Computed values

[SevenNet-0 (machine-learned potential)] indium gallium tin oxide (InGaSn2O6) (R3): average volume per atom = 13.1 Å³ per atom
[PET-OMat-S+D3(BJ) (machine-learned potential)] CdHgSSe (R3m): average volume per atom = 27.3 Å³ per atom
[GW (G₀W₀@PBE)] rocksalt PbSe (Fm-3m), ε_[111] = -3%, uniaxial: calculated direct band gap = 0.547 eV [observed: unstrained PbSe (rocksalt, Fm-3m): smallest direct gap 0.29 eV (300 K, direct)]
[LDA] InGaN2 (P3m1), P3m1 order with 25% unlike pairs: calculated electronic band gap = 0.34 eV [observed: In0.5Ga0.5N (alloy, wurtzite, P63mc): band gap 1.75 eV (film, 295 K, optical absorption)]